Bi₃PO₇ (P1̄, No. 2) | SevenNet-0+D3(BJ) (machine-learned potential) | volume 13.1 Å³ per atom
Zr₂CSn MAX phase | MACE-MPA-0 (machine-learned potential) | volume 17.9 Å³ per atom
cesium hexachlorobismuthate(III) (Cs₃BiCl₆) (Fm3̄m, No. 225) | MACE-MPA-0 (machine-learned potential) | volume 42.9 Å³ per atom; vs expt.: Cs3BiCl6 (C2/c): volume = 36.04 Å³/atom (diffraction)
orthorhombic germanium selenide | rev-vdW-DF2 | volume 23.4 Å³ per atom; vs expt.: volume = 22.91 Å³/atom (diffraction)
Ni₃Ag₃Sn₂ (Pm, No. 6) | DFT-PBE | volume 16.1 Å³ per atom
Ge₃As₄ (P6₃/m, No. 176) | PET-MAD-S 1.6 (machine-learned potential) | volume 27.1 Å³ per atom
ordered K₀.₅Na₀.₅I (R3̄m, No. 166), ε_biax = -3% in the (0001) plane | PET-MAD-S 1.6 (machine-learned potential) | volume 37.1 Å³ per atom
IrCoAl₄ (Cmmm, No. 65), +1.5% strain applied along the [100] axis | DFT-PBEsol | volume 15.9 Å³ per atom
Ge2BiSb3Se8 (C222) | DFT (LDA) | volume 25.8 Å³ per atom
BaSrZr₂S₆ (P6̄m2, No. 187) | DFT-PBEsol | volume 24.0 Å³ per atom
iron monoboride (FeB) (Pnma, No. 62), -1.2% strain applied along the [010] axis | MACE-MPA-0 (machine-learned potential) | volume 7.8 Å³ per atom; vs expt.: unstrained FeB (Pnma): volume = 8.23 Å³/atom (300 K, diffraction)
rhombohedral KNbO3 (R3m), started as R3m | MACE-MPA-0 (machine-learned potential) | volume 13.7 Å³ per atom; vs expt.: KNbO3 (P4mm): volume = 12.98 Å³/atom (diffraction)
h-BN (P63/mmc), -3% biaxial strain in the (0001) plane | optB88-vdW | volume 8.4 Å³ per atom; vs expt.: unstrained BN (P63/mmc): volume = 9.04 Å³/atom (diffraction)
Ti3N2O3 (Cm), +0.5% biaxial strain in the (010) plane | DFT-r2SCAN | volume 11.5 Å³ per atom
LiPdGa2 (Fm-3m), at 15 GPa | DFT-r2SCAN | volume 12.7 Å³ per atom; vs expt.: LiPdGa2 (Fm-3m) at ambient pressure: volume = 13.87 Å³/atom (diffraction)
A15 Ta₃Au, ε_biax = +0.75% in the (001) plane | EAM (force field) | volume 19.1 Å³ per atom; vs expt.: unstrained Ta3Au (Pm-3n): volume = 17.78 Å³/atom (diffraction)